* ScNiAs in F-43m, cubic: mBJ theoretical E_gap 0.5 eV
* Si: MACE-MPA-0 (machine-learned potential) (remark: without LO-TO splitting) top zone-centre optical mode 424 cm⁻¹; vs experiment: highest zone-centre phonon = 520.9 cm⁻¹ (Raman)
* HfGeSi4N8 in F-43m, cubic: DFT (PBEsol) effective mass of electrons 0.31 m_e
* Sn3GeO8 in P2, -1% uniaxial strain along [010]: MACE-MPA-0 (machine-learned potential) volume 12 Å³ per atom
* Ba4InNbO8 in C2/m, +3% biaxial strain in the (100) plane: MACE-MPA-0 (machine-learned potential) energy relative to the unstrained structure 13.67 meV atom⁻¹, average in-plane normal stress (+ tensile, − compressive) 3.976 GPa
* Zr7C3N4 in C2/m, monoclinic: DFT (PBEsol) (remark: doubtful: it includes the strain energy of another functional's geometry) E_form -1.7 eV/atom
* ordered Cd1.5Mg0.5GeO3 in P4mm, tetragonal: rVV10 theoretical E_gap 0.0 eV
* ordered Hf0.25Ti0.75O2 in Cm, monoclinic: DFT (PBE) (remark: doubtful) effective mass of electrons 2.38 m_e
* ZrSi3O8 in P-4m2, tetragonal: DFT (PBEsol) a-axis lattice constant 5.477 Å, lattice parameter c 8.004 Å, mass density 2.099 g/cc, avg. NN distance r_NN 1.645 Å, smallest first-neighbour distance of oxygen 1.614 Å, longest O–neighbour distance in the first coordination sphere 1.628 Å
* V2CN in P4/mmm, -2.4% biaxial strain in the (110) plane: GFN1-xTB (tight binding) min. optical phonon freq. at Γ (imag. as negative) 123.5 cm⁻¹
* rhombohedral BaTiO3 in R3m, rhombohedral, uniaxial strain ∥ [0001]: +3%: HSEsol theoretical E_gap 3.9 eV; vs experiment: unstrained BaTiO3 (tetragonal, P4mm): band gap = 3.2 eV
* TlGaBi2 in P-4m2: DFT (PBEsol) volume 28 Å³ per atom
* NaBi in P4/mmm: DFT (PBE) density of states within about 0.2 eV of the Fermi energy 0.357 states/eV per atom, ⟨v_F⟩ 10.62 10⁵ m/s
* Ba2LiScO4 in P4/mmm, +0.5% biaxial strain in the (001) plane: DFT (PBEsol) effective mass of electrons 0.51 m_e
* AuGaSTe in R3m, rhombohedral: r2SCAN+rVV10 density of states within about 0.2 eV of the Fermi energy 0.099 states/eV per atom
* AlB2-type NbB2 in P6/mmm, hexagonal: optB88-vdW in-plane ρλ product 6.092 10⁻¹⁶ Ω m², ρλ along the c-axis 5.922 10⁻¹⁶ Ω m²
* Ge2Al2S5 in P-3m1, trigonal: DFT-LDA volume 18 Å³ per atom
* SnGe in F-43m: CHGNet 0.3.0 (machine-learned potential) (remark: without LO-TO splitting) top zone-centre optical mode 143 cm⁻¹
* GeSb2Se4 in I-4m2, tetragonal, at 4 gigapascals: DFT-LDA a-axis lattice constant 5.510 Å, lattice parameter c 10.80 Å, mass density 6.402 g/cc, avg. NN distance r_NN 2.707 Å
* GaBSb2 in R3m, rhombohedral: DFT (PBE) E_form 0.3 eV/atom
* ordered SnS1.5Se0.5, two-dimensional crystal, uniaxially strained by +1.5% along a shortest lattice vector: HSE06 hybrid DFT ionisation energy 6.9 eV
* Ba3SrNb2O9 in P-3m1, trigonal, (0001) biaxial strain, ε = +3%: DFT (PBE) theoretical E_gap 2.7 eV
* YGa2 in P6/mmm, hexagonal: DFT (PBE) density of states at the Fermi energy 0.413 states/eV per atom, ⟨v_F⟩ 6.379 10⁵ m/s
* ordered Ta0.5Nb0.5C in P-6m2, hexagonal, +3% [11-20]/[1-100] shear strain: DFT (PBEsol) avg. NN distance r_NN 2.246 Å, smallest first-neighbour distance of carbon 2.244 Å, longest C–neighbour distance in the first coordination sphere 2.269 Å
* MgZn2O3 in R3, rhombohedral, at 15 gigapascals: DFT (PBE) theoretical smallest valence-to-conduction band gap at the same k-point 1.751 eV; vs experiment: MgZn2O3 (alloy, P63mc): band gap = 3.99 eV (film, optical transmission)
* BaPbO3 in Imma: AM05 theoretical smallest valence-to-conduction band gap at the same k-point 0.300 eV
* TlGaSeTe in P-6m2, hexagonal: PBE+D3(BJ) a-axis lattice constant 4.097 Å, lattice parameter c 16.41 Å, mass density 6.693 g/cc, avg. NN distance r_NN 2.687 Å, smallest first-neighbour distance of selenium 2.575 Å, longest Se–neighbour distance in the first coordination sphere 2.575 Å
* YGa2N3 in Cm, at 5 GPa: GLLB-SC theoretical smallest valence-to-conduction band gap at the same k-point 2.725 eV
* YScInAlO6 in R3, rhombohedral, uniaxially strained by +3% along [1-100], zero transverse strain: DFT (PBE) energy relative to the unstrained structure 8.992 meV atom⁻¹, uniaxial tensile stress (negative in compression) 8.104 GPa
* PbSiGe2 in R3m, +2.4% uniaxial strain along [0001]: DFT (PBE) density of states within about 0.2 eV of the Fermi energy 0.170 states/eV per atom, ⟨v_F⟩ 6.527 10⁵ m/s, energy relative to the unstrained structure 4.091 meV atom⁻¹, uniaxial tensile stress (negative in compression) 1.899 GPa
* Lu2Ge2O5 in P-3m1, trigonal: rVV10 E_form -2.3 eV/atom
* ζ′-Au5Sn, (0001) plane strained biaxially by +1.5%, remaining dimensions unchanged: DFT (PBEsol) density of states within about 0.2 eV of the Fermi energy 0.284 states/eV per atom